According to r2SCAN+rVV10, K2H4Si3B2O12 [Fdd2] has a volume of 10.9 Å³/atom.

According to r2SCAN meta-GGA, Ba4CuO5 [Cmcm] has a volume of 19.4 Å³/atom.

According to r2SCAN+rVV10, potassium sodium palladium hydride (K2Na2PdH4) [Cmcm, orthorhombic] has a volume of 17.5 Å³/atom.

At the DFT (PBE) level, LuSF [P4/nmm, tetragonal] shows a volume of 15.7 Å³/atom. In experiments on LuSF (R-3m), the volume is 18.72 Å³/atom (diffraction).

According to r2SCAN+U, zinc chromium fluoride (ZnCrF4) [P21/c, monoclinic] has a volume of 12.2 Å³/atom.

At the r2SCAN meta-GGA level, magnesium vanadium oxide (Mg4VO5) [I4/mmm, tetragonal] shows a volume of 9.4 Å³/atom.

According to r2SCAN meta-GGA, uranium palladium arsenide (UPdAs) [P63/mmc, hexagonal] has a volume of 20.9 Å³/atom.

According to r2SCAN meta-GGA, L21 Ni2TiSn has a volume of 13.9 Å³/atom. When it is measured, the volume is 14.11 Å³/atom (diffraction).

According to HSE06 hybrid DFT, nickel manganese fluoride (NiMnF4) [Cmmm, orthorhombic] has a volume of 12.2 Å³/atom.

At the r2SCAN meta-GGA level, manganese iron arsenide (MnFeAs) [Pnma, orthorhombic] shows a volume of 15.0 Å³/atom. Experimentally, MnFeAs (P4/nmm) has a volume of 14.00 Å³/atom (diffraction).

At the r2SCAN+rVV10 level, half-Heusler ScPtSb [F-43m, cubic] shows a volume of 21.1 Å³/atom.

According to r2SCAN+U, francium iron fluoride (FrFeF4) [P4/mmm, tetragonal] has a volume of 17.4 Å³/atom.

According to r2SCAN meta-GGA, potassium lithium gold oxide (KLi2AuO2) [Pnnm, orthorhombic] has a volume of 13.9 Å³/atom.

At the r2SCAN meta-GGA level, MgNi3B2 [P6/mmm] (no spin) shows a volume of 10.1 Å³/atom.

At the r2SCAN meta-GGA level, LuMg3 [P-4m2] shows a volume of 24.4 Å³/atom.

At the r2SCAN+rVV10 level, BiCdO2I [I4mm, tetragonal] shows a volume of 20.4 Å³/atom.

According to r2SCAN meta-GGA, NbVCN [R3m] has a volume of 10.0 Å³/atom.

According to r2SCAN meta-GGA, barium tin arsenide (BaSn2As2) [P63/mmc, hexagonal] (no spin) has a volume of 29.6 Å³/atom.

At the r2SCAN meta-GGA level, lithium chromite [Fd-3m, cubic] shows a volume of 8.6 Å³/atom. Measurements on LiCrO2 (R-3m) find a volume of 8.76 Å³/atom (diffraction).

At the DFT (PBE) level, rubidium molybdenum chloride (Rb2MoCl6) [Fm-3m, cubic] shows a volume of 30.0 Å³/atom.

At the r2SCAN meta-GGA level, CaGeOsO5 [C2/c, monoclinic] shows a volume of 12.3 Å³/atom.

According to r2SCAN+U, potassium chromium chloride (KCrCl3) [P212121, orthorhombic] has a volume of 24.7 Å³/atom.

According to r2SCAN meta-GGA, FeMo(SO4)3 [R3, rhombohedral] has a volume of 13.4 Å³/atom.

At the r2SCAN+rVV10 level, thallium monochloride [Pnma, orthorhombic] shows a volume of 29.5 Å³/atom. In experiments on TlCl (Pm-3m), the volume is 29.68 Å³/atom (diffraction).

At the r2SCAN meta-GGA level, HgTiO3 [R3c] shows a volume of 11.5 Å³/atom.

According to DFT (PBE), potassium samarium sulfide (KSmS2) [R-3m, rhombohedral] has a volume of 27.4 Å³/atom. Measurements on it find a volume of 26.78 Å³/atom (293 K, diffraction).

At the r2SCAN+D4 level, AgHg2Xe2I5 [Cm] shows a volume of 46.1 Å³/atom.

According to r2SCAN meta-GGA, Na2Ti2Bi2O [I4/mmm] has a volume of 21.3 Å³/atom.

According to r2SCAN meta-GGA, Nb2Be3Al [R-3m] has a volume of 12.7 Å³/atom.

According to r2SCAN+rVV10, Ta3NbB4S2 [P3m1, trigonal] has a volume of 13.7 Å³/atom.

At the DFT (PBE) level, Ta5Os4Ir7 [P-42m] shows a volume of 15.4 Å³/atom.

According to r2SCAN+rVV10, the La-Mg-Pd compound LaMgPd [P-62m, hexagonal] has a volume of 23.7 Å³/atom.